Calculated properties

formula, symmetry, case, functional, bulk modulus [GPa], observed
NbAs, I4_1md, -, r²SCAN, 171, "bulk modulus = 180 GPa (tetragonal, high-pressure XRD)"
Lu2TaNbO8, C2, 1 + 1 superlattice, SevenNet-l3i5+D3(BJ) (machine-learned potential), 161, -
SrMgNiPdSi2, P2/m, 1 + 1 superlattice, SevenNet-0 (machine-learned potential), 79, -
Ta2Nb2FePt, Cmme, 1 + 1 superlattice, GGA-PBEsol, 231, -
BaSrNi2Zn2Si2Ge2, C222, 1 + 1 superlattice, PET-OMat-S (machine-learned potential), 68, -
ordered TaMo1.5W1.5, Pmmn, 2 + 2 superlattice, PET-OMAD-S (machine-learned potential), 255, -
ordered La2Se1.5S1.5, Pm, 1 + 1 superlattice, PET-OMat-S (machine-learned potential), 54, -
V3Cr3Sn2, R32, 1 + 1 superlattice, SevenNet-0 (machine-learned potential), 160, -
CuAuAgIn, Pmm2, 1 + 1 superlattice, PET-OMAD-S (machine-learned potential), 111, -
Ni4SnBiSb2, Pmm2, 1 + 1 superlattice, PET-OMat-S (machine-learned potential), 96, -
AlGaSnBi2, P4/nmm, 1 + 1 superlattice, PET-OMAD-S (machine-learned potential), 50, -
Ta2WTi, P4/mmm, -, HSE, 192, -